With DFT-PBEsol, we obtain for Sc₂TaNbO₈ (scandium tantalum niobium oxide) (Pnc2) ((001) biaxial strain, ε = +1.2%) a volume of 11.6 Å³ per atom. Calculations on Fr₅BrClI₃ (P1̄) (ordered P1 structure with 42% unlike-atom pairs) with DFT-r2SCAN yield a ρ of 4.740 g/cm³, an average nearest-neighbor distance ⟨d_NN⟩ of 3.746 Å, an a-axis lattice constant of 9.378 Å, a cell length b of 10.87 Å and a lattice constant c of 12.13 Å. Calculations on Si₄CSn₃ (Pmm2) ((001) biaxial strain, ε = +1%) with DFT-r2SCAN yield a volume of 22.2 Å³ per atom. With PBEsol+D3, we obtain for InSeBr (P6₃mc) (remark: doubtful: the cell is unstable against strain in DFT) a G_Hill of 15.24 GPa, a Hill-averaged Young's modulus of 39.62 GPa, a second-order elastic constant C11 of 72.64 GPa, a second-order elastic constant C12 of 34.16 GPa, a second-order elastic constant C13 of 17.50 GPa and a second-order elastic constant C33 of 37.53 GPa. With SevenNet-0 (machine-learned potential), we obtain for intermetallic Ni₆GaAl₅ (Cmmm) a volume of 12.1 Å³ per atom. Calculations on CsRbVF₂Br₄ (I4̄m2) with DFT-PBEsol yield a net spin moment of 0.11 Bohr magnetons per atom. Calculations on Ba₂CaSeO₆ (Fm3̄m) with MACE-MPA-0 (machine-learned potential) yield an aggregate compressional wave velocity V_P of 5.590 km s⁻¹, a transverse elastic wave velocity in the polycrystal of 3.258 km s⁻¹ and a Debye temperature Θ_D from the average sound velocity of 442.7 K. In the lab, Ba2Mn3Sb2O2 (I4/mmm) shows an ordered moment of 3.56 μB (single crystal, for Mn, 6 K, single-crystal neutron diffraction). With PBEsol+SOC, we obtain for Ba₂Mn₃Sb₂O₂ (I4/mmm) an electronic density of states near the Fermi level (within about 0.2 eV) of 0.483 states/eV per atom, a max. atomic spin moment m_s of 3.787 μ_B and a maximum absolute m_orb over all atomic sites of 0.032 μ_B. Calculations on TaNb₆WC₄ (tantalum niobium tungsten carbide) (P3m1) with DFT-PBEsol yield a calculated VBM–CBM gap of 0.00 eV. Calculations on Mn3Pt2Fe3 (R-3m) with DFT-PBEsol (remark: not the ground state) yield a net spin moment of 1.97 Bohr magnetons per atom. With BEEF-vdW, we obtain for Nb₂Re₂S₅Te₃ (P3m1) ((0001) biaxial strain, ε = +1%) a volume of 22.0 Å³ per atom. With DFT-HSE06, we obtain for AgAuB₂S₄ (I4̄) a formation enthalpy of -0.22 eV per atom. With DD-r2SCANH, we obtain for AuS₂Cl (C222₁) (+0.5% uniaxial strain parallel to [100]) a calculated VBM–CBM gap of 1.87 eV. Calculations on Ti7Mo6 (R-3m) with SevenNet-l3i5 (machine-learned potential) yield a volume of 17.0 Å³ per atom. In the lab, unstrained WB (β, orthorhombic Bf CrB-type, Cmcm) shows a band gap of 0 eV (metallic, no gap). With DFT-PBEsol, we obtain for beta-WB (Cmcm) (-0.8% uniaxial strain along [010]) a calculated VBM–CBM gap of 0.00 eV. With PET-OMAD-S (machine-learned potential), we obtain for La3CuSnSe7 (P63) (-1% biaxial strain in the (0001) plane) a volume of 25.7 Å³ per atom. Calculations on Ta₃Zr₂CN₄ (P3m1) (using the Ta₃Nb₂CN₄ cell parameters) with DFT-HSE06 yield a calculated VBM–CBM gap of 0.00 eV. With WC, we obtain for Mg₂GeTe₄ (I4̄2m) (remark: doubtful: the differences between the cells may be largely numerical noise or rounding) a G_Hill of 6.88 GPa, a Hill-averaged Young's modulus of 18.80 GPa, a second-order elastic constant C11 of 38.40 GPa, a second-order elastic constant C12 of 14.97 GPa, a second-order elastic constant C13 of 21.90 GPa and a second-order elastic constant C33 of 22.89 GPa. With OFR2, we obtain for Co₂NiSi₂ (cobalt nickel silicide) (P3m1) an electronic density of states near the Fermi level (within about 0.2 eV) of 0.757 states/eV per atom, a spin polarization around the Fermi energy of -40.57 % and a max. atomic spin moment m_s of 1.650 μ_B. Calculations on intermetallic CaAuZn₃ (I4mm) with DFT-PBEsol (remark: without LO-TO splitting) yield a highest-frequency Γ mode without LO–TO splitting of 201 1/cm. With DFT-PBEsol, we obtain for In2CO (R-3m) (+1.6% biaxial strain in the (0001) plane, other dimensions held) an electronic density of states near the Fermi level (within about 0.2 eV) of 0.137 states/eV per atom, a strain energy of 6.523 meV/atom and an average in-plane normal stress (+ tensile, − compressive) of 4.543 GPa. Calculations on MoRu3Ni2 (Amm2) (+2% uniaxial strain along [100], other dimensions held) with DFT-HSE06 yield a calculated VBM–CBM gap of 0.00 eV. Calculations on ZrO₂ (zirconium oxide) (Pca2₁) with BLYP (remark: doubtful) yield an electron effective mass of 1.32 m₀. Calculations on intermetallic Rh₂Ni₇ (Fmmm) with DFT-PBEsol yield a formation enthalpy of 0.04 eV per atom.